At the DFT (PBE) level, Si2GeSn (R3m) shows an a-axis length of 4.113 angstrom and a c-axis length of 20.34 angstrom.
According to DFT-LDA, the (11-20) surface of Al2CS (R3m) (5.1 Å film) has a density of states N(E) averaged over approximately EF ± 0.2 eV of 0.240 states/eV per atom.
According to PBE0@PBE, a two-dimensional (2D) nanosheet of 3R-gallium(II) selenide (number of layers: 2) has a calculated smallest direct gap of 2.897 eV. As measured, GaSe (R3m) has a band gap of 2.3 eV (film, doped, 3 layers, 77 K, Scanning tunnelling spectroscopy).
According to MACE-MPA-0+D3(BJ) (machine-learned potential), a neutral Zn-site vacancy (V_Zn) in B2 TiZn (Pm-3m) (32-atom supercell, Ti-rich conditions) has a formation enthalpy of 1.7 eV.
According to DFT (PBEsol), neutral antisite Cu on the Ni sublattice (Cu_Ni) in NiCuSi (F-43m) (24-atom simulation cell, with respect to the elemental phases) has a formation enthalpy of 0.7 eV.
According to PET-OMAD-S (machine-learned potential), In4GaAlP6 (Cm) has a VRH shear modulus G of 34.18 GPa, an E_VRH of 88.21 GPa, a highest Γ-point phonon frequency of the simulation cell of 399.9 cm⁻¹, a Poisson's ratio (Hill) of 0.290, a Vickers hardness (empirical model) of 5.162 GPa and a longitudinal sound velocity vl (polycrystalline) of 5.156 km/s.
According to DFT-LDA, a (100) thin film of Sr4As2O (thickness t ≈ 7 Å (ordered-cell indices), Pb substitution at the outermost Sr sites) has a vacuum work function of 3.6 eV.
According to DFT (PBE), the (11-20) surface of NaBiF4 (R-3m) (6.0 Å film) has a calculated band gap of 3.7 eV.
According to DFT (r2SCAN), In7Te10 (R32) has a formation enthalpy of -0.5 eV/atom.
At the DFT (r2SCAN) level, a N-for-Se substitution (N_Se) (site 3 of 4) in HfTiSe4 (Pc) (1 in every 16 substituted) shows an a-axis length of 6.297 angstrom, a b-axis lattice constant of 6.486 angstrom, a c-axis length of 6.632 angstrom, an avg. dopant–NN distance (3 neighbors) of 2.000 angstrom and a change in average atomic volume of -0.085 %.
At the DFT (PBE) level, the thortveitite-type indium germanate (110) surface (C2/m) (5.3 Å thick film) shows an average distance from each atom to its closest neighbor of 1.844 angstrom, a geometric slab thickness excluding atomic radii of 4.480 angstrom and a shortest interatomic distance d_min of 1.768 angstrom.
At the PET-OMat-S (machine-learned potential) level, the TaNb2N3 (11-20) surface (P-6m2) (5.9 Å thick film) shows a surface energy of 2.6 J m⁻².
At the DFT (PBEsol) level, Ta2VW3 (Cmmm) shows a volume of 16 Å^3/atom.
According to revPBE, the Fe2P-type palladium silicide (10-10) surface (11.2 Å thick film) (remark: doubtful: it includes the strain energy of another functional's geometry) has a surface energy of 1.4 J m⁻².
According to MACE-MPA-0+D3(BJ) (machine-learned potential), the (110) surface of zinc-blende InP (F-43m) (8.4 Å film) has a surface energy of 0.8 J m⁻². When it is measured, the surface energy is 0.86 J/m² (single crystal, (110) face, indentation bend fracture).
At the DFT (PBEsol) level, neutral antisite Ga on the As sublattice (Ga_As) in ZB gallium(III) arsenide (32-atom supercell) (remark: doubtful: the moment doesn't fit the electron count, so bands are partly filled on this k-mesh) shows a total magnetization of the cell of 0.887 μB and a largest local spin magnetic moment μ_spin of 0.121 μB.
At the DFT (r2SCAN) level, the neutral H interstitial (H_i) in In3GaAl2As6 (P3m1) (36-atom simulation cell, with respect to the elemental phases) shows a formation enthalpy of 1.7 eV.
At the MACE-MPA-0+D3(BJ) (machine-learned potential) level, zinc(II) selenide (P4/nmm) shows an elastic constant C44 of 15.53 GPa.
At the PBE+D3(BJ) level, a neutral S-site vacancy (V_S) in 2H-molybdenum(IV) sulfide (24-atom supercell at +1.5% equibiaxial strain parallel to (0001), S-rich growth conditions) shows a formation enthalpy of 3.5 eV.
According to PET-OMat-S (machine-learned potential), neutral antisite N on the C sublattice (N_C) in TiTaCN (R3m) (28-atom simulation cell, with respect to the elemental phases) has a formation enthalpy of -1.1 eV.
According to DFT (r2SCAN), the (100) surface of TiNbO4 (I-4m2) (5.9 Å film) has a vacuum work function of 3.7 eV.
According to PBE+D3(BJ), the Mg2ZnO3 (010) surface (C2/m) (4.5 Å thick film) (remark: doubtful: it includes the strain energy of another functional's geometry) has a surface energy of 2.4 J m⁻².
At the DFT (PBEsol) level, the Ru2GeSi (001) surface (P2_1) (14.3 Å thick film) shows an average distance from each atom to its closest neighbor of 2.396 angstrom, a geometric slab thickness excluding atomic radii of 13.38 angstrom and a shortest interatomic distance d_min of 2.312 angstrom.
According to DFT (PBE), the IrCuAl4 (100) surface (I422) (9.0 Å thick film) has a calculated band gap of 0.0 eV.